| formula | symmetry | system | theory | remark | highest Γ-point phonon frequency [cm-1] | measured |
|---|---|---|---|---|---|---|
| rhombohedral Sb₂TeZn | R3m | - | rev-vdW-DF2 | without LO-TO splitting | 194 | - |
| cubic AlMn₄W | F4̄3m | - | MACE-MPA-0 (machine-learned potential) | without LO-TO splitting | 283 | - |
| K2Ga2As3 | P21/c | +2.25% uniaxial strain along [100], other dimensions held | PBEsol | without LO-TO splitting | 248 | - |
| orthorhombic As₃Ga₇P₃Sb | Imm2 | - | PET-OMAD-S (machine-learned potential) | without LO-TO splitting | 351 | - |
| orthorhombic B₂Pd₂Sr | Fddd | - | PET-OMat-S (machine-learned potential) | without LO-TO splitting | 582 | - |
| fluorite-type AuIn₂ | - | - | PET-OMAD-S (machine-learned potential) | without LO-TO splitting | 117 | - |
| CS2 | P42/mnm | +0.75% biaxial strain in the (001) plane | r²SCAN+D3(BJ) | without LO-TO splitting | 1544 | unstrained CS2 (Cmce): highest zone-centre phonon 1530 cm⁻¹ (ATR infrared) |
| monoclinic Mo₃S₂Se₂ | C2/m | - | PET-OMat-S (machine-learned potential) | without LO-TO splitting | 397 | - |
| CrSn3 | I4/mmm | - | PBEsol | without LO-TO splitting | 133 | - |
| tetragonal BaSr₄Y₄ | I4/mmm | - | PBEsol | without LO-TO splitting | 111 | - |
| tetragonal GaKPbS₄ | I4̄ | - | PBEsol+D3(BJ) | without LO-TO splitting | 347 | - |
| tetragonal LiNaTe₂Zn | I4̄m2 | - | LDA | without LO-TO splitting | 376 | - |